We ran HSE06+BSE on Na₃TeO₃F₃ (R3) and found that its Eb^exc of the direct-exciton ground state is 2.379 eV and its EX (lowest bright state) is 3.256 eV.
We ran DFT-LDA on cubic double perovskite strontium aluminum niobate (under biaxial strain of -0.5% in the (110) plane) and found that its E_strain is 0.840 meV atom⁻¹ and its average in-plane stress (tensile positive) is -2.052 GPa.
We ran PET-OMAD-S+D3(BJ) (machine-learned potential) on GeGaAsTe (P3m1) (remark: doubtful: it relaxed to a cell whose proportions differ from the given one's by over 8%; without LO-TO splitting) and found that its top zone-centre optical mode is 298 cm^-1.
When ZrSn₃Se₈ (R3̄m) is calculated with HSE06+D3(BJ), the cell volume per atom is 25.0 Å³ per atom.
We ran r2SCAN+rVV10 on Ga₃AlN₄ (R3m) (uniaxial strain ε = -1.6% along [112̄0]) and found that its E_strain is 2.794 meV atom⁻¹ and its stress along the uniaxial loading direction (positive for tension) is -5.093 GPa.
When Cd₃ZnTe₄ (Pm) is calculated with r2SCAN meta-GGA, the direction-averaged hole mass mh (harmonic mean) is 0.268 m₀.
When Zr2PtS6 (P-3m1) is calculated with HSE06+D3, the calculated minimum vertical band gap is 2.020 eV.
We ran r2SCAN meta-GGA on MgLaY (Cmcm) and found that its density of electronic states g(E) within roughly 0.2 eV on either side of the Fermi level is 0.990 states/eV per atom, its Drude plasma energy ħω_p averaged over directions is 2.781 eV and its bulk resistivity × MFP, directional mean is 20.21 10⁻¹⁶ Ω m².
We ran r2SCAN meta-GGA on BaSrSi (Pnma) and found that its calculated minimum vertical band gap is 0.163 eV.
We ran PET-OMAD-S (machine-learned potential) on CsNaS (P6̄m2) and found that its E_form is -1.03 eV/atom.
We ran DFT-LDA on Ca₄AsSbO (I4mm) and found that its E_form is -1.85 eV/atom.
When bcc vanadium (relaxed from R3̄m) is calculated with r2SCAN meta-GGA, the cell volume per atom is 13.3 Å³ per atom. In experiments on it, the volume is 13.85 Å³/atom (300 K, diffraction).
When BaSrAgZn (R3m) is calculated with r2SCAN meta-GGA, the cell volume per atom is 38.1 Å³ per atom.
When NbNi₃Al₄ (Pm) is calculated with HSE06 hybrid DFT, the calculated band gap is 0.00 eV.
We ran HSE12s on NbVWSi₆ (Fmm2) and found that its calculated band gap is 0.00 eV.
We ran HSE06 hybrid DFT on CaLaCu₂As₂ (P3̄m1) and found that its softest optical mode frequency at q = 0 (negative if unstable) is 90.05 cm^-1.